DFT results

BaCoF4 (Cmc2_1, #36) / PBE / lattice constant a: 4.224 Å / lattice constant b: 14.899 Å / lattice constant c: 5.924 Å [observed: a = 4.21 Å (on the paper's own axes)]